Computed values

In experiments on Nb (Im-3m), the volume is 17.98 Å³/atom (diffraction).
Task: estimate the AM05 result for fcc Nb.
Answer: atomic volume 18.3 Å³/atom